LDA run on TiAgF6 (P-1), +1.5% biaxial strain in the (001) plane, other dimensions held finished: net magnetic moment μ = 0.12 Bohr magnetons per atom
PBEsol run on SnTiF6 (Fm-3m) finished: lowest Γ-point phonon frequency excluding acoustic modes (imaginary reported as negative) = -25.68 1/cm, one-third of the trace of the high-frequency dielectric tensor = 2.809, static refractive index n(0) averaged over directions = 1.676, birefringence Δn (ne − no) = 0.000
PBEsol run on strontium hafnium lead oxide Sr3Hf2PbO9 (P-3m1) finished: effective mass of electrons = 0.45 m_e
SevenNet-0+D3(BJ) (machine-learned potential) run on Cd2HgSeTeS (C2) finished: mean atomic volume = 29.5 A^3/atom
r2SCAN+D3(BJ) run on BiSSb3Te5 (Pm), +2.4% uniaxial strain along [001], other dimensions held finished: calculated minimum direct band gap = 0.483 eV
HSE06 run on tungsten niobium silicide W2NbSi6 (Fmmm) finished: density of electronic states g(E) within roughly 0.2 eV on either side of the Fermi level = 0.225 states/eV per atom
r²SCAN run on ILiMgTe (R3m) finished: effective mass of electrons = 0.23 m_e
r²SCAN run on Sc3Co6Cd2In (C2/m) finished: calculated band gap = 0.00 eV
PET-OMAD-S (machine-learned potential) run on Ge2HfSb2Zr (Imma) finished: B0 = 102 GPa
BLYP run on hexagonal CrSi2, -3% biaxial strain in the (0001) plane finished: E_strain = 24.88 meV per atom, avg. in-plane stress (+ = tension) = -11.39 GPa
PET-OMat-S (machine-learned potential) run on AlInO6SnSr (R3), +1% biaxial strain in the (11-20) plane finished: mean atomic volume = 15.1 A^3/atom
PBEsol run on FeNiPd7 (Fmm2) finished: B0 = 203 GPa
LDA run on β-AuTi3 (Pm-3n) finished: mean atomic volume = 15.5 A^3/atom [lab value: volume = 16.54 Å³/atom (diffraction)]
PBEsol run on silver copper titanium telluride Ag2Cu2TiTe4 (I-42m) finished: elastic constant C13 = 44.74 GPa, elastic constant C33 = 85.18 GPa, elastic constant C44 = 20.78 GPa, Poisson's ratio from the Hill-averaged bulk and shear moduli = 0.332, aggregate compressional wave velocity VP = 3.528 km/s, vt (polycrystal) = 1.768 km/s
HSE06 run on BCLa4Pd2Zn2 (I4/mmm), -1.2% uniaxial strain along [100] finished: density of electronic states g(E) within roughly 0.2 eV on either side of the Fermi level = 0.470 states/eV per atom, E_strain = 0.508 meV per atom, longitudinal stress in uniaxial tension (+) or compression (−) = -0.608 GPa
PBEsol run on calcium silver germanide CaAg3Ge (P4mm) finished: B0 = 70 GPa
r²SCAN run on AlAs3Ga5P3 (P3m1) finished: lowest Γ-point phonon frequency excluding acoustic modes (imaginary reported as negative) = 45.06 1/cm, average lattice thermal conductivity at 300 K = 29.33 W m⁻¹ K⁻¹, lattice contribution to the thermal conductivity normal to the c axis at 300 K = 35.50 W m⁻¹ K⁻¹, average lattice thermal conductivity of the isotopically pure crystal at 300 K = 29.98 W m⁻¹ K⁻¹
PET-OMAD-S+D3(BJ) (machine-learned potential) run on AsF6O2P (P-1) finished: lowest Γ-point phonon frequency excluding acoustic modes (imaginary reported as negative) = 37.80 1/cm
DD-r2SCANH run on indium vanadium oxide InVO4 (Cmcm), -1.5% biaxial strain in the (100) plane finished: calculated band gap = 5.84 eV
PBEsol+DMFT run on cobalt nitride Co4N (Pm-3m), -1% uniaxial strain along [111] finished: largest paramagnetic-state d-shell local moment at long times = 1.717 μ_B, instantaneous d-shell moment (maximum over sites) = 1.913 μ_B
HSE06 run on cesium strontium mercury chloride Cs2SrHgCl6 (Fm-3m) finished: mean atomic volume = 33.6 A^3/atom
HSE06 run on barium calcium selenide Ba3CaSe4 (P4/mmm), -4.5% uniaxial strain along [110], other dimensions held finished: calculated band gap = 2.58 eV
HSE06+BSE run on Sr2SSe (P4/mmm), -1.5% biaxial strain in the (110) plane finished: refractive index at 589 nm including excitonic effects = 2.466
PBEsol run on As2Ba2Ca2O (I4/mmm) (remark: without LO-TO splitting) finished: highest phonon wavenumber at q = 0 (without LO–TO splitting) = 326 1/cm
PBEsol run on epsilon1-Cu3Ge (Pmmn), -1.5% biaxial strain in the (001) plane finished: density of electronic states g(E) within roughly 0.2 eV on either side of the Fermi level = 0.281 states/eV per atom, E_strain = 3.456 meV per atom, avg. in-plane stress (+ = tension) = -3.015 GPa
PET-OMat-S+D3(BJ) (machine-learned potential) run on K-Rb-Ag-Bi compound K3RbAg2Bi2 (Pm) finished: mean atomic volume = 35.6 A^3/atom
r2SCAN+SOC run on MoTa2VC2 (Pm) finished: density of electronic states g(E) within roughly 0.2 eV on either side of the Fermi level = 0.424 states/eV per atom
rVV10 run on indium telluride InTe (R-3m) (remark: without LO-TO splitting) finished: highest phonon wavenumber at q = 0 (without LO–TO splitting) = 191 1/cm
PBEsol+D3 run on beryllium mercury telluride BeHg2Te3 (Cmc2_1) finished: calculated minimum direct band gap = 0.359 eV
r2SCAN-L run on MgCdZnO3 (P3m1) finished: calculated minimum direct band gap = 0.740 eV
HISS run on Ca2GeO8SiSr2 (C2) finished: B0 = 98 GPa
SevenNet-0 (machine-learned potential) run on Sc-Ru-Ir compound Sc3Ru2Ir (P4/mmm) finished: elastic constant C44 = 34.50 GPa, Poisson's ratio from the Hill-averaged bulk and shear moduli = 0.377, aggregate compressional wave velocity VP = 4.806 km/s, vt (polycrystal) = 2.133 km/s, θD^el = 280.6 K